Computed values

Calculations on the (010) face of TiSi (Cmmm) (8.2 Å thick film) with WC yield an electronic density of states near the Fermi level (within about 0.2 eV) of 0.879 states/eV per atom.

Calculations on the (112̄0) face of PbSiGe₂ (R3m) (6.2 Å thick film) with DFT-PBEsol yield an electronic density of states near the Fermi level (within about 0.2 eV) of 0.546 states/eV per atom.

With DFT-PBEsol, we obtain for the (11-20) surface of CoPt2NiSi2 (R3m) (7.7 Å film) an electronic density of states near the Fermi level (within about 0.2 eV) of 0.634 states/eV per atom, a spin polarization near EF of -25.26 % and a largest on-site spin moment of 0.893 Bohr magnetons.

With revPBE, we obtain for the (001) face of Hf₂NbN₃ (Immm) (14.2 Å thick film) an electronic density of states near the Fermi level (within about 0.2 eV) of 0.429 states/eV per atom.

With DFT-r2SCAN, we obtain for CuAu-type NiPt an electronic density of states near the Fermi level (within about 0.2 eV) of 0.996 states/eV per atom, a mean Fermi speed of 4.247 10⁵ m/s, a spin polarization near EF of -61.50 % and a largest on-site spin moment of 0.887 Bohr magnetons. As measured, Ni0.5Pt0.5 (alloy, Fm-3m) has an ordered moment of 0.28 μB (for Ni, magnetic diffuse neutron scattering).

Calculations on the (001) face of ε-Au₃In (10.2 Å thick film) with DFT (LDA) yield an electronic density of states near the Fermi level (within about 0.2 eV) of 0.355 states/eV per atom.

Calculations on the (110) face of IrNiCuAl₃ (P4mm) (6.3 Å thick film) with DFT-r2SCAN yield an electronic density of states near the Fermi level (within about 0.2 eV) of 0.524 states/eV per atom.

With DFT-PBEsol, we obtain for a (101̄0) thin film of CrSb (around 10 angstroms thick, outermost antimony swapped out for germanium) an electronic density of states near the Fermi level (within about 0.2 eV) of 0.739 states/eV per atom, a spin polarization near EF of -1.61 % and a largest on-site spin moment of 3.455 Bohr magnetons.